Calculated properties

formula; symmetry; system; functional; volume per atom [Å3/atom]; measured
AlBAs2; R3m; -; DFT (r2SCAN); 18.2; -
ordered In0.75Ga0.25As; Pmm2; -; HISS; 26.4; -
AlB2-type ZrB2; P6/mmm; -; DFT-LDA; 9.9; volume 10.18 Å³/atom (diffraction)
In8NP7; P-4m2; -; GFN1-xTB (tight binding); 25.3; -
Mo2Ru4AgAl; R-3m; -1.2% uniaxial strain along [0001]; DFT (r2SCAN); 14.4; -
Pb2Zn2S3Se; R3m; -; PET-OMAD-S (machine-learned potential); 26.3; -
Sc2AlF9; P-3m1; -0.8% biaxial strain in the (0001) plane; DFT (r2SCAN); 14.6; -
GaAl4PN4; P1; -; DFT (PBEsol); 12.2; -